Computed values

As measured, C10H4N2S2 (P-1) at ambient pressure has a volume of 12.78 Å³/atom (173 K, diffraction). With HSE06+D3(BJ), we obtain for triclinic C$_{10}$H$_{4}$N$_{2}$S$_{2}$ (P$\bar{1}$, #2) (pressure: 4 GPa) a V/N of 10.4 A^3/atom.

Measurements on unstrained CdCN2 (R-3m) find a volume of 13.10 Å³/atom (diffraction). With PET-OMat-S (machine-learned potential), we obtain for rhombohedral cadmium cyanamide (CdCN$_{2}$) (R$\bar{3}$m, #166) (biaxially strained by -0.8% in the (0001) plane) a V/N of 13.6 A^3/atom.

With r²SCAN+rVV10, we obtain for trigonal Ge$_{9}$C$_{7}$ (P3m1, #156) a V/N of 13.7 A^3/atom.

With r2SCAN, we obtain for monoclinic Ga$_{2}$MgTe$_{4}$ (C2, #5) a V/N of 32.6 A^3/atom.

With vdW-DF2, we obtain for monoclinic Si$_{2}$HCl$_{5}$ (P2$_{1}$/c, #14) (pressure: 1 GPa) a V/N of 24.4 A^3/atom.

Calculations on tetragonal Cu$_{3}$PtMg$_{4}$ (P4/mmm, #123) with HSE06 yield a V/N of 15.7 A^3/atom.

Calculations on Cs3RhH6 (Fm-3m) with GAM yield a V/N of 20.5 A^3/atom.

When unstrained C6H8N10O10 (P-1) is measured, the volume is 10.11 Å³/atom (173 K, diffraction). With r²SCAN+D3(BJ), we obtain for triclinic C$_{6}$H$_{8}$N$_{10}$O$_{10}$ (P$\bar{1}$, #2) (biaxially strained by -0.5% in the (001) plane) a V/N of 9.8 A^3/atom.

Calculations on IrNi3Cu6Al2 (P3m1) with PBEsol yield a V/N of 11.7 A^3/atom.

Experiment gives C4H4N8O2 (P21/c) a volume of 10.03 Å³/atom (153 K, diffraction). With PET-OMAD-S+D3(BJ) (machine-learned potential), we obtain for monoclinic C$_{4}$H$_{4}$N$_{8}$O$_{2}$ (P2$_{1}$/c, #14) a V/N of 9.8 A^3/atom.

With r2SCAN, we obtain for cubic TiNiCoTa (F$\bar{4}$3m, #216) (remark: doubtful: the cells may be in different spin or electronic states, so their differences needn't come from the stated change) a V/N of 14.0 A^3/atom.

Calculations on C4H20B4Cl2N2O6 (P-1) (at 0.5 GPa) with MACE-MPA-0+D3(BJ) (machine-learned potential) yield a V/N of 9.7 A^3/atom.

Calculations on trigonal WGaInO$_{6}$ (P$\bar{3}$1c, #163) with r2SCAN yield a V/N of 11.4 A^3/atom.

Experimentally, SnS (Pnma) has a volume of 24.31 Å³/atom (diffraction). Calculations on tetragonal tin monosulfide (SnS) (P4/nmm, #129) (input structure in space group P4/nmm) with rev-vdW-DF2 yield a V/N of 25.4 A^3/atom.

With MACE-MPA-0 (machine-learned potential), we obtain for tetragonal AlIrO$_{4}$ (I4$_{1}$md, #109) a V/N of 10.1 A^3/atom.

Calculations on tetragonal Zr$_{3}$SnBa$_{2}$O$_{9}$ (P4/mmm, #123) with MACE-MPA-0 (machine-learned potential) yield a V/N of 15.2 A^3/atom.